r2SCAN meta-GGA gives Ge2Te3 (space group No. 12) a shear modulus of elasticity of 5 GPa and a tensile modulus of 12 GPa.
r2SCAN meta-GGA predicts that ZrCoP (space group Pnma) has a compression modulus of 206 GPa.
r2SCAN+rVV10 gives CsPrMnTe3 (space group Cmcm) a formation energy per atom of -1.3 eV/atom.
Boltzmann equation in r2SCAN+rVV10 predicts that In2HgS4 thiospinel has a ratio of coherence conductivity κc to total lattice thermal conductivity κL at 300 K (BTE with the r2SCAN functional) of 16.34 %, an anisotropy factor κ_lat(max)/κ_lat(min) at T = 300 K from the BTE with the r2SCAN meta-GGA of 1.00, a lattice contribution to the thermal conductivity along the least conducting axis at 300 K, calculated by solving the BTE with the r²SCAN functional of 1.70 W/m·K, a mean ratio of phonon line width to phonon frequency at 300 K (DFT-BTE, r2SCAN) of 3.68 % and a lattice thermal conductivity (κxx + κyy + κzz)/3 at 300 K (r2SCAN, BTE) of 1.70 W/m·K.
HSE06 hybrid DFT predicts that Cu3PSe4 (space group No. 31) has a calculated energy gap of 1.1 eV. Experimentally, it has a band gap of 1.4 eV (powder, 295 K, diffuse reflectance).
r2SCAN+U gives Mo2VO6 (space group No. 31) a cell volume per atom of 11 Å³/atom.
r2SCAN meta-GGA predicts that Sc5O6 (space group No. 12) has a compression modulus of 176 GPa.
r2SCAN meta-GGA gives LaGeBO5 (space group No. 144) a theoretical density of 5.14 g/cm³, a ΔE vs. competing phases of 3 meV/atom and an atomization energy per atom of 6.27 eV/atom.
linear response in r2SCAN predicts that Sc2ZnS (space group Cmcm) has an EPC constant λ of 0.48.
r2SCAN meta-GGA gives a (001)-oriented surface of Ga3ZnMg3 (space group No. 12) an E_surf of 0.8 J m⁻².
DFT (PBEsol) gives a (110)-oriented surface of Y2BC2 (space group No. 139) an E_surf of 1.2 J m⁻².
an optimally tuned hybrid (PBE-based) gives orthorhombic SnSrO3 (space group No. 62) a tuned short-range Fock exchange fraction α of 25.3 % and a quadratic spread of the Wannier function used to tune the functional of 1.14 Å².